Calculated properties

## Ba2 O6 Sc1 Sn1 (Fm-3m, No. 225)
DFT (r2SCAN) results
computed VBM–CBM gap: 0.00 eV

## C2 Sc3 Y3 (C2/m, No. 12), C2/m configuration, 61% heteroatomic pairs
hybrid DFT (HSE06) results
computed VBM–CBM gap: 0.00 eV

## AlB2-type tungsten diboride
hybrid DFT (HSE06) results
computed VBM–CBM gap: 0.00 eV
expt.: WB2 (P63/mmc): band gap 0 eV (metallic, no gap)

## F6 Mo1 Sb1 (R-3, No. 148)
hybrid DFT (HSE06) results
remark: doubtful: it relaxed to a cell whose proportions differ from the given one's by over 8%
computed VBM–CBM gap: 3.60 eV

## Ca2 N5 W2 (C2/m, No. 12)
DFT (r2SCAN) results
computed VBM–CBM gap: 0.00 eV

## C2 Ga1 Hf4 Te1 (P-6m2, No. 187)
DFT (LDA) results
computed VBM–CBM gap: 0.00 eV

## oxygen (O) (P42/mnm, No. 136)
rev-vdW-DF2 results
computed VBM–CBM gap: 0.94 eV

## YbNiAs (P-62m), at 6 GPa
DFT (r2SCAN) results
remark: 4f levels left out
computed VBM–CBM gap: 0.00 eV